Simulation summary

We ran r2SCAN on Bi16Ti15RuO56 (space group P-1) and found that its mean atomic volume is 12.8 Å3/atom. We ran r2SCAN on Cu5Au7 (space group P4/mmm) and found that its mean atomic volume is 15.1 Å3/atom. We ran r²SCAN+rVV10 on MgMn15Sb16Sr8 (space group #8) and found that its mean atomic volume is 27.9 Å3/atom. When Au5Pr2Zn5 (space group #65) is calculated with r²SCAN+rVV10, the mean atomic volume is 18.8 Å3/atom. We ran r2SCAN on CoPt7 (space group Fm-3m) and found that its mean atomic volume is 15.0 Å3/atom. We ran r2SCAN on Ga2La5Sb2 (space group #64) and found that its mean atomic volume is 31.9 Å3/atom. We ran r²SCAN+rVV10 on Sc2Te (space group #129) and found that its mean atomic volume is 22.6 Å3/atom. We ran HSEsol on MgZn15Ti16O48 (space group R3) and found that its mean atomic volume is 10.0 Å3/atom. When Ba3Mo2O9 (space group #167) is calculated with r²SCAN+U, the mean atomic volume is 14.8 Å3/atom. When AlRhTh (space group #189) is calculated with r2SCAN, the mean atomic volume is 20.5 Å3/atom. We ran HSE06 on AlO6SbTh (space group #163) and found that its mean atomic volume is 12.5 Å3/atom. We ran r2SCAN on FeSiTb (space group #129) and found that its mean atomic volume is 18.2 Å3/atom. We ran HSEsol on AlLa3MgS7 (space group #173) and found that its mean atomic volume is 22.3 Å3/atom. When CuMg2GaTe4 (space group I-42m) is calculated with HSE06+D3, the mean atomic volume is 29.1 Å3/atom. When As32Be16Ge8MoSn7 (space group #81) is calculated with HSEsol, the mean atomic volume is 20.5 Å3/atom. We ran HSE06+D3 on 3R-AgInO2 and found that its mean atomic volume is 14.4 Å3/atom. In the lab, it shows a volume of 14.63 Å³/atom (diffraction). When 24R-SiC (space group R3m) is calculated with r²SCAN+rVV10, the mean atomic volume is 10.3 Å3/atom. When it is measured, the volume is 10.37 Å³/atom (24-layer polytype, diffraction). We ran r2SCAN on Ba17CdCr12S36 (space group #1) and found that its mean atomic volume is 23.8 Å3/atom. When NdMg5Ni (space group Cmcm) is calculated with r2SCAN, the mean atomic volume is 21.8 Å3/atom. Experimentally, it has a volume of 22.02 Å³/atom (293 K, diffraction). When MgSc2Si2 (space group #127) is calculated with r2SCAN, the mean atomic volume is 18.6 Å3/atom. When MoO3-II (space group #11) is calculated with r²SCAN+rVV10, the mean atomic volume is 12.3 Å3/atom. Experimentally, MoO3 (Pnma) has a volume of 12.68 Å³/atom (diffraction). We ran r²SCANh on HfN16Ti7Zn8 (space group #1) and found that its mean atomic volume is 12.1 Å3/atom. When Hf4HgN3 (space group #194) is calculated with r2SCAN, the mean atomic volume is 14.0 Å3/atom. When VO (space group Pmmn) is calculated with r²SCAN+U, the mean atomic volume is 10.0 Å3/atom. In the lab, VO (Fm-3m) shows a volume of 8.57 Å³/atom (diffraction). When SiTiW (space group #189) (no spin) is calculated with r2SCAN, the mean atomic volume is 15.0 Å3/atom. When Mg2O8Te3 (space group #15) is calculated with r2SCAN, the mean atomic volume is 14.5 Å3/atom. We ran r2SCAN on B2CrTa2 (space group #127) and found that its mean atomic volume is 11.3 Å3/atom. When Ge2Ru2Sr (space group #139) is calculated with r2SCAN, the mean atomic volume is 19.3 Å3/atom. We ran r²SCAN+rVV10 on IrLa6Rh3 (space group #11) and found that its mean atomic volume is 27.8 Å3/atom. We ran r2SCAN on Mg2Zr3Pd3 (space group P63/mcm) and found that its mean atomic volume is 18.8 Å3/atom. When Ag16B8In7S32Sb (space group #82) is calculated with HSEsol, the mean atomic volume is 19.8 Å3/atom. When SiTeY2 (space group #141) is calculated with r2SCAN, the mean atomic volume is 27.5 Å3/atom.